Computed values

| compound | space group | case | functional | remark | result | experimental value |
|---|---|---|---|---|---|---|
| monoclinic Zr2Nb2Cr6CoNi | P2/m | - | r²SCAN | - | density of states within about 0.4 eV of the Fermi level 1.200 states/eV per atom | - |
| cubic FeCr2S4 | Fd-3m | under uniaxial strain of +1% in the [001] direction, other dimensions fixed | GGA-PBEsol | - | density of states within about 0.4 eV of the Fermi level 0.515 states/eV per atom; spin polarisation near the Fermi level 79.89 %; largest spin moment on one atom 2.844 μB; energy relative to the unstrained cell 0.613 meV/atom; uniaxial stress, positive in tension 1.363 GPa | FeCr2S4 (Fd-3m): ordered moment = 3.69 μB (for Fe, at 4 K, by neutron diffraction, on a powder) |
| cubic BaNiSi | P2_13 | - | GGA-PBEsol | - | density of states within about 0.4 eV of the Fermi level 0.392 states/eV per atom | - |
| orthorhombic Nb3Mo2Cu | Cmmm | - | GGA-PBEsol | - | density of states within about 0.4 eV of the Fermi level 0.782 states/eV per atom | - |
| orthorhombic NbMoSe4 | Amm2 | - | HSE06+D3(BJ) | - | density of states within about 0.4 eV of the Fermi level 0.335 states/eV per atom | - |
| orthorhombic STe2 | Fmm2 | - | TASK | doubtful | density of states within about 0.4 eV of the Fermi level 0.261 states/eV per atom | - |
| rhombohedral Ge3Si6C5 | R3m | - | GFN1-xTB (tight binding) | doubtful: it relaxed to a cell whose proportions differ from the given one's by over 8% | density of states within about 0.4 eV of the Fermi level 0.294 states/eV per atom | - |
| trigonal TaWNb2S8 | P3m1 | - | r²SCAN | - | density of states within about 0.4 eV of the Fermi level 0.501 states/eV per atom | - |
| tetragonal Fe4CoNi15 | P4/mmm | under uniaxial strain of -3% in the [110] direction, other dimensions fixed | HISS | - | density of states within about 0.4 eV of the Fermi level 0.182 states/eV per atom; spin polarisation near the Fermi level -1.63 %; largest spin moment on one atom 3.573 μB | - |
| orthorhombic Fe10Ga5Si | Immm | - | GGA-PBEsol | - | density of states within about 0.4 eV of the Fermi level 0.957 states/eV per atom; spin polarisation near the Fermi level -43.92 %; largest spin moment on one atom 2.455 μB | - |
| trigonal Pd5Co2SiGe3 | P3m1 | - | r²SCAN | - | density of states within about 0.4 eV of the Fermi level 0.538 states/eV per atom | - |
| monoclinic VMo3SSe7 | Pm | - | DFT-LDA | - | density of states within about 0.4 eV of the Fermi level 0.324 states/eV per atom | - |
| tetragonal Ni4S | I-42m | in the unit cell of Pd4S | r²SCAN | - | density of states within about 0.4 eV of the Fermi level 1.002 states/eV per atom; spin polarisation near the Fermi level -79.74 %; largest spin moment on one atom 0.592 μB | - |
| rhombohedral Rb2MoWCl12 | R-3m | - | r²SCAN | doubtful: the average over energy may be far from the value at the Fermi level itself, and can even change the other way | density of states within about 0.4 eV of the Fermi level 0.455 states/eV per atom | - |
| trigonal Nb3Co8Pt | P3m1 | at a pressure of 12 GPa | r²SCAN | - | density of states within about 0.4 eV of the Fermi level 1.097 states/eV per atom; spin polarisation near the Fermi level -26.72 %; largest spin moment on one atom 1.656 μB | - |
| Ag13In3 | Amm2 | -1% uniaxial strain along [100] | GGA-PBEsol | - | density of states within about 0.4 eV of the Fermi level 0.298 states/eV per atom; energy relative to the unstrained cell 0.328 meV/atom; uniaxial stress, positive in tension -0.581 GPa | - |